formula  theory  calculated min. direct gap [eV]  lab value
β-NaFeO2-type magnesium silicon nitride  PBE0@PBE  6.472  MgSiN2 (Pna21): smallest direct gap = 6.35 eV (film, optical transmittance)